Computed values

Within r2SCAN+D3(BJ), ordered W0.25Mo0.75S0.5Se1.5 (P3m1) is found to have a mass per unit volume of 7.060 g cm⁻³, a nearest-neighbor distance averaged over all atoms of 2.487 Å, an a of 3.267 Å, a unit-cell parameter c of 25.68 Å and a ⟨d⟩ from the W site to its 6 NNs of 2.524 Å. tetragonal SrZrO3 (I4/mcm) was studied in PBEsol, where its mass per unit volume equals 5.481 g cm⁻³, its nearest-neighbor distance averaged over all atoms equals 2.187 Å, its a equals 5.744 Å, its unit-cell parameter c equals 8.332 Å and its ⟨d⟩ from the Zr site to its 6 NNs equals 2.087 Å. In the lab, it shows a density of 5.3 g/cm³ (tetragonal perovskite, 1173 K, theoretical density) and a = 5.85, c = 8.295 Å (tetragonal, high-temperature form, above 900 C). Pt8Zr (I4/mmm) was studied in r2SCAN, where its mass per unit volume equals 19.34 g cm⁻³, its nearest-neighbor distance averaged over all atoms equals 2.797 Å, its a equals 8.450 Å, its unit-cell parameter c equals 3.974 Å and its ⟨d⟩ from the Zr site to its 12 NNs equals 2.801 Å. Experimentally, it has a = 8.413, c = 3.955 Å (polycrystal, X-ray diffraction at room temperature). Within r2SCAN, Hf2Ni6B (Fm-3m) is found to have a mass per unit volume of 11.07 g cm⁻³, a nearest-neighbor distance averaged over all atoms of 2.130 Å, an a of 7.560 Å and an average distance from the Ni site to its first coordination shell of 1.974 Å.